Computed values

TASK run on monoclinic magnesium metagermanate [C2/m] finished: calculated Eg (direct) = 4.700 eV [measured: MgGeO3 (Pbca): optical gap = 5.68 eV (polycrystal, 295 K, diffuse reflectance)]
PBEsol run on In4Ga3AlN8 [P-4], +2% biaxial strain in the (001) plane finished: calculated Eg (direct) = 0.575 eV
PBEsol run on Cd4Mg4Te7Se [P3m1] finished: calculated Eg (direct) = 1.120 eV
PBEsol run on orthorhombic Ba3HfTi2O9 [Pmm2], +0.8% uniaxial strain along [010] finished: calculated Eg (direct) = 2.454 eV
HSE06 run on cuprite cuprous oxide finished: calculated Eg (direct) = 1.780 eV [measured: band gap = 2.17 eV (cuprite, single crystal, 1.2 K, optical absorption)]
GLLB-SC run on copper tungsten sulfide, 2D form finished: calculated Eg (direct) = 2.925 eV
PBE0@PBE run on spinel zinc gallate finished: calculated Eg (direct) = 5.180 eV
HSE06 run on SnO2, sheet finished: calculated Eg (direct) = 4.966 eV
LDA run on rhombohedral ScBi2SbTe6 [R3m], +1.2% biaxial strain in the (0001) plane finished: calculated Eg (direct) = 0.395 eV
optB88-vdW run on lithium niobite (LiNbO2), +1% biaxial strain in the (11-20) plane finished: calculated Eg (direct) = 1.616 eV
LDA run on zincblende zinc selenide finished: calculated Eg (direct) = 1.213 eV [measured: band gap = 2.67 eV (zincblende)]
HSE06 run on CuSn2SbBr8 [P4mm], on the lattice of CuSn2SbCl8 finished: calculated Eg (direct) = 1.693 eV
PBE0@PBE run on Mg3H4O5 [P-3m1], +1% uniaxial strain along [1-100] finished: calculated Eg (direct) = 6.728 eV
HSE06@PBE run on orthorhombic Ga3PAs2 [Imm2], -1.5% uniaxial strain along [001] finished: calculated Eg (direct) = 1.338 eV
GW (G0W0@PBE) run on hexagonal potassium iodide [P63/mmc], at 1 GPa finished: calculated Eg (direct) = 6.137 eV [measured: KI (B1 (NaCl-type), Fm-3m) at ambient pressure: band gap = 6.2 eV]
GLLB-SC run on orthorhombic GeSiO4 [Imm2], at 7.5 GPa finished: calculated Eg (direct) = 7.661 eV
LDA run on Ba3SSe2 [P-6m2] finished: calculated Eg (direct) = 2.094 eV
HSE06@PBE run on PtS2 [Fd-3m], on the lattice of SnS2 finished: calculated Eg (direct) = 1.870 eV
PBE run on LiAgSiO3 [Pmm2] finished: calculated Eg (direct) = 1.471 eV
LDA run on trigonal Ge2SbAlTe5 [P3m1] (remark: doubtful: the gap is so narrow that the bands may be crossed or inverted) finished: calculated Eg (direct) = 0.498 eV
LDA run on trigonal MgZnO2 [P3m1], +1% biaxial strain in the (0001) plane finished: calculated Eg (direct) = 1.494 eV [measured: MgZnO2 (alloy, P63mc): band gap = 4.5 eV (film)]
HSE06@PBE run on trigonal MgCdS2 [P3m1], +1.5% uniaxial strain along [11-20] finished: calculated Eg (direct) = 2.806 eV
HSE03 run on tetragonal LaAuTi2O6 [P4/mmm] finished: calculated Eg (direct) = 2.919 eV
RPBE run on Sn3SSe5, 2D form finished: calculated Eg (direct) = 0.883 eV
BLYP run on Na4Br3Cl [Pm-3m], at 0.5 GPa finished: calculated Eg (direct) = 4.380 eV
AM05+U run on rhombohedral CdZnSeTe [R3m], -2.4% biaxial strain in the (10-10) plane finished: calculated Eg (direct) = 0.156 eV
r2SCAN0 run on MgSnGe2O4 [I4mm], at 1 GPa finished: calculated Eg (direct) = 2.943 eV
GW (G0W0@PBE) run on hexagonal WMoSe4 [P-6m2], -0.8% biaxial strain in the (0001) plane (remark: doubtful) finished: calculated Eg (direct) = 1.781 eV [measured: unstrained WMoSe4 (alloy, P63/mmc): smallest direct gap = 1.6 eV (80 K, reflectance)]
PBEsol run on monoclinic Sr2ZrPbO6 [C2/m] finished: calculated Eg (direct) = 1.957 eV
HSE06@PBE run on PbSi4C5 [P3m1] finished: calculated Eg (direct) = 1.807 eV
LDA run on tetragonal calcium hydride [P42/mnm], at 16 GPa finished: calculated Eg (direct) = 1.034 eV
PBE0@PBE run on CaAg2GeO4 [I-42m], +1.6% uniaxial strain along [100] finished: calculated Eg (direct) = 2.671 eV